Calculated properties

At the PBE level, AlGaO3 [R-3c, no. 167] (lattice parameters set to InAlO3 values) shows a conduction-band effective mass of 0.24 m_e.

At the PBE level, IrCo5 [Amm2] (at 1.5 GPa) (remark: doubtful) shows a DOS within ~0.2 eV of E_F of 1.096 states/eV per atom.

At the PBEsol level, IrFe [R-3m, no. 166] (+3% (0001) biaxial strain) shows a maximum local spin moment of 2.692 μ_B, a ΔE vs. the undeformed cell of 39.26 meV/atom and a mean in-plane stress σ_∥ (positive = tensile) of 15.16 GPa.

At the LDA level, AgAuO8Br2 [R3m, no. 160] shows a ΔH_f of 0.35 eV per atom.

At the SevenNet-l3i5 (machine-learned potential) level, SnPdAg2 [Pm, no. 6] (+2% (001) biaxial strain) shows a cell volume per atom of 18.6 A^3/atom.

At the r2SCAN level, NbZrC2 [R-3m, no. 166] (remark: doubtful: it includes the strain energy of another functional's geometry) shows a ΔH_f of -0.90 eV per atom.

At the PBE level, MnFe5Ni6 [P4/mmm] (-3% biaxial strain in the (001) plane, other dimensions held) shows a DOS within ~0.4 eV of E_F of 0.871 states/eV per atom, a spin polarisation in the vicinity of the Fermi level of -2.26 % and a maximum local spin moment of 2.484 μ_B.

According to PBE, an ultrathin sheet of InTe (lattice parameters set to InSe values) has an electron affinity of 3.74 eV.

At the SevenNet-0 (machine-learned potential) level, TiCu4Co3 [P3m1, no. 156] shows an isotropic shear modulus μ (Hill approximation) of 30.87 GPa, an E_Hill of 85.52 GPa, an elastic stiffness c11 of 179.8 GPa, an elastic stiffness c12 of 117.1 GPa, an elastic stiffness c13 of 74.46 GPa and an elastic stiffness c33 of 225.4 GPa.

As measured, Se (P3221) has a shear modulus of 6.6 GPa (trigonal gray, polycrystal), a Young's modulus of 23.4 GPa (trigonal, isotropic value calculated from elastic data), a C11 of 18.7 GPa (hexagonal, single crystal, 300 K), a C12 of 7.1 GPa (hexagonal, single crystal, 300 K) and a C13 of 25.2 GPa (trigonal, single crystal, 298 K). At the PBE level, trigonal Se shows an isotropic shear modulus μ (Hill approximation) of 6.40 GPa, an E_Hill of 15.67 GPa, an elastic stiffness c11 of 7.58 GPa, an elastic stiffness c12 of 2.50 GPa and an elastic stiffness c13 of 9.24 GPa.

According to PBEsol, BaAl2HfO6 [P4/mmm] (at 5 GPa) has a conduction-band effective mass of 0.51 m_e.

At the GFN1-xTB (tight binding) level, 1T-TiSe2 [P-3m1, no. 164] (external pressure of 3 GPa) (remark: doubtful: it relaxed to a cell whose proportions differ from the given one's by over 8%) shows a DOS within ~0.2 eV of E_F of 2.155 states/eV per atom and a Fermi-surface average of v_F of 0.561 10⁵ m/s.

At the PBE level, ordered Au2S0.5Se0.5 [Amm2, no. 38] shows a crystal density of 9.716 g cm⁻³, a unit-cell edge length b of 4.653 Å and an average distance from the Au site to its first coordination shell of 2.770 Å.

In the lab, unstrained V2Mn2O7 (alpha, triclinic, P-1) shows an ordered moment of 5.19 μB (single crystal, for Mn, 4 K, single-crystal neutron diffraction refinement). According to PBE0, beta-V2Mn2O7 ([010] axis strained uniaxially by +2.4%) has a maximum local spin moment of 4.485 μ_B.

Measurements on Si3N4 (P63/m) find a volume of 10.39 Å³/atom (150 K, diffraction). At the GFN1-xTB (tight binding) level, gamma-Si3N4 [Fd-3m, no. 227] shows a cell volume per atom of 9.0 A^3/atom.

According to PBEsol, AlIn2GaAs2Bi2 [Pmm2, no. 25] has a lowest Γ-point phonon frequency excluding acoustic modes (imaginary reported as negative) of 23.91 cm⁻¹.

According to PBE, Si2GeC [Cm, no. 8] (external pressure of 16 GPa) has a cell volume per atom of 13.7 A^3/atom.

Experiment gives LiFePO4 (Pnma) an ordered moment of 4.09 μB (olivine, orthorhombic, for Fe, quoted from earlier work). At the rev-vdW-DF2 level, LiFePO4 [Pnma] (remark: not the ground state) shows a maximum local spin moment of 3.580 μ_B.

At the PBE level, perovskite MnRbF3 (+2.4% (001) biaxial strain) shows a maximum local spin moment of 4.416 μ_B, a ΔE vs. the undeformed cell of 4.952 meV/atom and a mean in-plane stress σ_∥ (positive = tensile) of 2.321 GPa.

According to rev-vdW-DF2, Ge3SSe5 [P3m1, no. 156] has a cell volume per atom of 22.4 A^3/atom.

At the PBEsol level, Hf2LuNaO6 [Pmm2, no. 25] shows a ΔH_f of -3.27 eV per atom.

In experiments on GaInO3 (β-Ga2O3 type, C2/m), the band gap is 3.3 eV (approximate). According to PBE0, GaInO3 [R3c, no. 161] has a calculated minimum direct energy gap of 4.186 eV.

According to PBE+D3(BJ), ordered Hf0.5Ti0.5S2 [P-3m1, no. 164] (biaxially strained by +2% in the (0001) plane, cell otherwise fixed) has a calculated band-gap energy of 0.20 eV.

According to revTPSS, MnZnTe2 [Pmmm, no. 47] (+1.5% (010) biaxial strain) has a DOS within ~0.4 eV of E_F of 0.252 states/eV per atom and a maximum local spin moment of 4.077 μ_B.

At the PBEsol level, AlGa2InO6 [R3, no. 146] (biaxially strained by -4.5% in the (0001) plane, cell otherwise fixed) shows a calculated band-gap energy of 3.39 eV.

According to PBEsol, Sn2LaKO6 [P4/mmm, no. 123] (remark: doubtful) has a hole effective mass m_h* harmonically averaged over directions of 1.855 m_e.

According to r2SCAN, BiGaCa3Ba3O2 [P-4m2, no. 115] (remark: doubtful) has a DOS within ~0.2 eV of E_F of 0.133 states/eV per atom.

At the LDA level, NiMnP [P-62m, no. 189] (-1.5% (0001) biaxial strain) shows a spin polarisation in the vicinity of the Fermi level of -23.79 %, a maximum local spin moment of 1.863 μ_B and a ΔE vs. the undeformed cell of 5.011 meV/atom.

According to r2SCAN+rVV10, HfSiO4 [P63mc, no. 186] (remark: doubtful) has a hole effective mass m_h* harmonically averaged over directions of 2.159 m_e.

At the PBE level, Cr3Si-type PtTi3 ([111] axis strained uniaxially by -1.5%) shows a DOS within ~0.2 eV of E_F of 1.234 states/eV per atom, a ΔE vs. the undeformed cell of 1.790 meV/atom and a uniaxial stress (tension positive) of -2.178 GPa.

At the r2SCAN level, HfW5N6 [P-6m2] shows a cell volume per atom of 10.4 A^3/atom.

Experiment gives GaAs (P63mc) a = 3.989, c = 6.564 Å (powder). Experiment gives GaAs (zincblende, F-43m) a density of 5.36 g/cm³. At the PBE level, wurtzite GaAs [P63mc, no. 186] shows a crystal density of 5.007 g cm⁻³, a mean NN distance of 2.495 Å, an a-axis lattice constant of 4.067 Å, a lattice parameter c of 6.699 Å and a shortest interatomic distance involving Ga of 2.495 Å.